SnSiO4 in Cmmm, -3% biaxial strain in the (001) plane by r2SCAN => volume 9.5 A^3/atom
orthorhombic AlAsGaN in Pmm2, -1% uniaxial deformation along [001] by SCAN => density of states N(E) averaged over approximately EF ± 0.2 eV 0.114 states/eV per atom
trigonal Ga₂In₂SSe₃ in P3m1, P = 1 GPa by r²SCAN+D3(BJ) => lattice constant a 3.816 Å, lattice parameter c 16.06 Å, density 5.230 g/cm^3, average distance from each atom to its closest neighbor 2.509 Å, distance from selenium to the closest atom in its first coordination shell 2.471 Å, longest Se–neighbour distance in the first coordination sphere 2.596 Å
TaCd3 in Pm-3m, -0.5% biaxial strain in the (001) plane by r2SCAN => volume 19.3 A^3/atom
orthorhombic MoO₆Re in Cmmm, under biaxial strain of +0.75% in the (100) plane by r2SCAN (remark: doubtful) => density of states N(E) averaged over approximately EF ± 0.4 eV 0.217 states/eV per atom
orthorhombic N₂NbTi in Pmm2, in the unit cell of TiWN₂ by PET-MAD-S 1.6 (machine-learned potential) => shear modulus (VRH average) 236.5 GPa, polycrystalline Young's modulus (Hill) 563.5 GPa, Poisson's ratio (Hill) 0.192, vL (polycrystal) 9.341 km/s, isotropic aggregate VS 5.770 km/s, θD from elastic constants 883.5 K
RuAg3 in Cmmm by PBEsol => density of states N(E) averaged over approximately EF ± 0.2 eV 0.758 states/eV per atom, ⟨vF⟩ 4.554 10⁵ m/s, spin polarization P close to the Fermi level -8.67 %, max. atomic spin moment ms 0.697 μ_B
monoclinic Cr3Se4 in C2/m by MS2 => magnetization M 1.42 μB per atom
GeSiO4 in Cmmm, +3% biaxial strain in the (001) plane, other dimensions held by rigid-ion Morse (force field) => energy difference ΔE with respect to the unstrained lattice 27.00 meV atom⁻¹, average in-plane stress (tensile positive) 14.53 GPa
tetragonal LaOPZn in P4/nmm by PBE => shear modulus (VRH average) 39.81 GPa, polycrystalline Young's modulus (Hill) 101.1 GPa, c11 166.9 GPa, c12 37.59 GPa, c13 41.74 GPa
tetragonal Ga₂Ir in P4/mmm by SevenNet-l3i5 (machine-learned potential) (remark: without LO-TO splitting) => ω_max(Γ) 269 cm^-1
monoclinic C₆HfSi₅ in Pm by HSE06 => calculated E_gap 2.03 eV
Ga6P2AsSb3 in Pm, -2.4% biaxial strain in the (001) plane, other dimensions held by PET-MAD-S 1.6 (machine-learned potential) => energy difference ΔE with respect to the unstrained lattice 13.65 meV atom⁻¹, average in-plane stress (tensile positive) -3.888 GPa
cubic perovskite RbPbCl3 in Pm-3m by r2SCAN => electron effective mass 0.28 m0
hexagonal TiS₂ (titanium disulfide) in P6₃/mmc, -1.5% uniaxial deformation along [0001] by GFN1-xTB (tight binding) (remark: doubtful: it relaxed to a cell whose proportions differ from the given one's by over 8%) => volume 16.9 A^3/atom; vs observed: unstrained TiS2 (C2/m): volume 39.12 Å³/atom (diffraction)
cubic YPtBi (yttrium platinum bismuthide) in F-43m, under biaxial strain of -4.5% in the (111) plane by PBEsol => lattice constant a 6.551 Å, density 11.71 g/cm^3, average distance from each atom to its closest neighbor 2.796 Å, distance from yttrium to the closest atom in its first coordination shell 2.800 Å, longest Y–neighbour distance in the first coordination sphere 2.947 Å, out-of-plane strain ε⊥ for the (111) orientation 4.327 %; vs observed: unstrained YPtBi (half-Heusler, F-43m): a = 6.65 Å (powder X-ray diffraction)
Cs2SiF6 in Fm-3m by BLYP => electron effective mass 0.51 m0
orthorhombic Al₃As₂Sb in Imm2 by B3LYP => calculated E_gap 2.52 eV
cubic InLi in Pm-3m, in the unit cell of RhIn by MACE-MPA-0 (machine-learned potential) => vL (polycrystal) 4.324 km/s, isotropic aggregate VS 2.309 km/s, θD from elastic constants 298.7 K
monoclinic As₃K₅Sn in P2₁/c by mBJ => electron effective mass 0.39 m0
Ag3In4 in I4/mmm by PET-OMAD-S (machine-learned potential) => formation energy from the elements 0.01 eV/atom
Ge4NH4Cl, sheet by HSE06@PBE => calculated minimum direct band gap 2.095 eV
tetragonal CdFe₂O₈Sb₂Sr₂ in I4/mmm by optB86b-vdW+U => magnetization M 0.49 μB per atom
monoclinic AlCl₃ (aluminium chloride) in C2/m by PBEsol+D3 => calculated minimum direct band gap 5.047 eV
trigonal tellurium, uniaxial ε_[1-100] = +1.6%, ε⊥ = 0 by revPBE => calculated E_gap 0.28 eV; vs observed: unstrained Te (P3121): band gap 0.33 eV (298 K)
trigonal Al₂As₂GaSb in P3m1 by r²SCAN+rVV10 (remark: doubtful: the gap is so narrow that the bands may be inverted) => reciprocal of the direction-averaged inverse hole effective mass 0.189 m0
monoclinic GaSe₄Ta in P2/m by PBE+D3(BJ) => volume 22.4 A^3/atom
monoclinic AlGaN₃Y in Cm, -0.75% uniaxial deformation along [001] by PBE => lattice constant a 5.873 Å, b 10.28 Å, lattice parameter c 5.190 Å, density 4.825 g/cm^3, average distance from each atom to its closest neighbor 1.980 Å, distance from nitrogen to the closest atom in its first coordination shell 1.893 Å
trigonal N₂NbTa in P3m1 by PET-MAD-S 1.6 (machine-learned potential) => formation energy from the elements -0.93 eV/atom
tetragonal InN₂Sc in P4/nmm by WC (remark: doubtful: it includes the strain energy of another functional's geometry) => formation energy from the elements -0.94 eV/atom
Na2MgZn in P63/mmc by PET-MAD-S 1.6 (machine-learned potential) (remark: without LO-TO splitting) => ω_max(Γ) 205 cm^-1
orthorhombic B₂NP in Pmm2, P = 0.5 GPa by rev-vdW-DF2 => volume 12.3 A^3/atom